Computed values

crystal	space group	measured	theory	calculated E$_g$ [eV]
TaNb$_2$Si$_2$	P4/mbm	-	HSE06	0.00
Sr$_5$Ta$_4$O$_{15}$	P$\bar{3}$m1	band gap 4.51 eV (powder, optical absorption)	PBEsol	2.93